(110)-oriented AcSn3 surface in Pm-3m | DFT (r2SCAN) | work function 3.69 eV
K5Pb3CuI12 in Pm | HSEsol | formation energy -1.09 eV per atom
(110)-oriented Pd3Se4 surface in Fd-3m | DFT (r2SCAN) | surface energy 0.62 J/m²
wurtzite SiC | hybrid DFT (HSE06) | calculated band gap 3.15 eV [observed: band gap 3.2 eV (2H)]
HgIn2GaSnP5 in C2 | r2SCAN+rVV10 | binding energy of a hydrogen-like donor 4.5 meV | orbital radius of a hydrogen-like donor 112.8 Å | static permittivity that screens a point charge 14.3
Mg6GeSe8 in Fm-3m, Ag in an interstitial position | r2SCAN+rVV10 (remark: may include the filling of a band) | binding energy of one added Ag atom 0.20 eV
PbAl2O4 in Cmcm | DD-RSH-CAM with spin-orbit coupling | calculated band gap 5.39 eV
AlSi2P in R3m | r2SCAN+rVV10 | bulk modulus 93 GPa
GaTiV2N2 in P3m1 | DFT (r2SCAN) | largest atomic moment 0.96 μB | magnetisation 0.00 T | size of the spin polarisation at Fermi level 0.00 % | lead of parallel spins over the best other order -17 meV per magnetic atom
Sr3Ga3Ge2TaO14 in P321, H in an interstitial position | derived from the study of a defect (r2SCAN, against HSE06's band edges), and from the study of self-trapping (r2SCAN, with the carrier's self-interaction removed) | cost of replacing a hole by a proton -1.25 eV
CsY3Bi2Se2 in R-3m | r2SCAN+rVV10 | net magnetic moment 0.00 μB per atom
Al4SiC4 in Pmmn | DFT (LDA) | binding energy of a hydrogen-like donor 19.7 meV | orbital radius of a hydrogen-like donor 20.8 Å | static permittivity that screens a point charge 17.4
Th5Be4Ga2Si5 in P-6m2 | DFT (r2SCAN) | states at Fermi level 0.255 per eV per atom
bixbyite Ti2O3 in Ia-3 | r2SCAN+U | shear modulus 65 GPa | Young's modulus 175 GPa [observed: Ti2O3 (R-3c): shear modulus 94.5 GPa]
CaPd9Hg2 in Fmmm, H in an interstitial position | DFT (r2SCAN) | binding energy of one added H atom 0.39 eV | volume that one added H atom takes up 3.7 Å³ | change of the cell's net moment with one H atom added 0.00 μB
Ta3P in I-42m | r2SCAN+rVV10 | formation energy -0.65 eV per atom
(221)-oriented B2 ScCo surface | DFT (r2SCAN) | work function 3.48 eV
chalcopyrite LiGaTe2 in I-42d | DFT (r2SCAN) | density 4.59 g/cm³ | energy above competing phases -30 meV/atom | cohesive energy 2.98 eV/atom
LiInTe2 in Pna21 | DFT (r2SCAN) | density 4.67 g/cm³ | energy above competing phases -36 meV/atom | cohesive energy 2.91 eV/atom [observed: LiInTe2 (tetragonal, I-42d): density 4.87 g/cm³]
NiSi2 in Fm-3m | DFT (r2SCAN) | volume 13.0 Å³ per atom [observed: volume 13.17 Å³/atom (diffraction)]
CaInN in Cmcm | r2SCAN+rVV10 | formation energy -0.80 eV per atom
RaSrSi2N4 in P21/c | G0W0 from r2SCAN | calculated band gap by G0W0 4.20 eV
In2Te5(I) | r2SCAN+rVV10 | formation energy -0.31 eV per atom [observed: In2Te5 (phase not stated): formation enthalpy -175.3 kJ/mol, or -0.2596 eV/atom (298.15 K)]
CuMg3AlTe5 in P1 | hybrid DFT (HSE06) | calculated least direct gap 2.67 eV